Simulation summary

compound & space group & method & bulk modulus [GPa] & experiment \\
\hline
La3O3Sb & C2/m & r2SCAN & 86 & - \\
Mn4S8Zn & F-43m & r2SCAN & 64 & - \\
Zr6MnGa2 & P-62m & r2SCAN & 98 & - \\
Ge3MgPt4Sr2 & P-4m2 & r2SCAN & 103 & - \\
AsSiV6 & Pm-3 & r2SCAN & 207 & - \\
MgRhPt6 & P4/mmm & r2SCAN & 230 & - \\
TiV3O8 & P1 & r2SCAN+U & 169 & - \\
BaBe2O7Si2 & Pnma & r2SCAN & 93 & - \\
In2Mg6Sn & P4_2/mnm & r2SCAN & 45 & - \\
ramsdellite titanium dioxide & - & r2SCAN & 89 & bulk modulus = 309 GPa (quasi-hydrostatic compression in a laser-heated diamond anvil cell) \\
Co2CrIn Heusler alloy & - & r2SCAN & 129 & - \\
Cs3PaPu2S6 & C2/m & r2SCAN+rVV10 & 40 & - \\
Pd2Se3 & R-3c & r2SCAN & 101 & - \\
BaGa4Sr & Immm & r2SCAN & 44 & - \\
Zr2Sn & P63/mmc & r2SCAN & 113 & - \\
La3Ni7Al2 & R-3m & r2SCAN & 109 & - \\